DFT (PBE) gives cubic NbCo in Pm-3m a volume of 14.7 Å³/atom.
WC predicts that cubic BN in Fm-3m has a volume of 5.4 Å³/atom. When BN (F-43m) is measured, the volume is 5.91 Å³/atom (diffraction).